Formula & Space group & System & Functional & V/N [Å³ per atom] & experiment \\
\hline
HfTiSe$_{4}$ & No. 10 & - & r2SCAN+D3(BJ) & 23.6 & - \\
Cd$_{3}$S$_{2}$Se & No. 36 & - & HSE06 hybrid DFT & 26.6 & - \\
InGa4As3Sb2 & R3m & - & HSE06 hybrid DFT & 26.4 & - \\
NbNi$_{3}$ & No. 59 & (010)-plane biaxial strain: -0.8% & r2SCAN meta-GGA & 11.9 & unstrained NbNi3 (Pmmn): volume = 12.44 Å³/atom (diffraction) \\
CaCu & Cmcm & - & r2SCAN+SOC & 23.6 & - \\
Al$_{4}$NP$_{3}$ & No. 38 & at a pressure of 12 GPa & MACE-MPA-0 (machine-learned potential) & 16.0 & - \\
TiCuSiP & No. 129 & - & r2SCAN meta-GGA & 13.6 & - \\
AlBAsSb & No. 25 & uniaxial [001] strain of +1.5% & PET-OMat-S (machine-learned potential) & 21.4 & - \\
Nb$_{6}$AlSn & No. 200 & - & r2SCAN+SOC & 18.0 & - \\
CaZrP2O8 & C2/m & - & r2SCAN+D3(BJ) & 12.9 & - \\
VCr$_{2}$ & No. 227 & - & r2SCAN meta-GGA & 12.3 & - \\
MgHfNiPd & No. 35 & - & HSE06 hybrid DFT & 16.5 & - \\
BSe & No. 42 & - & PET-MAD-S 1.6+D3(BJ) (machine-learned potential) & 16.0 & - \\
CsRbSbF5 & Amm2 & - & optB88-vdW & 20.4 & - \\
In$_{3}$AlN$_{3}$As & No. 6 & - & HSE06 hybrid DFT & 17.7 & - \\
Ca2Rh & Fm-3m & - & HSE06 hybrid DFT & 27.7 & - \\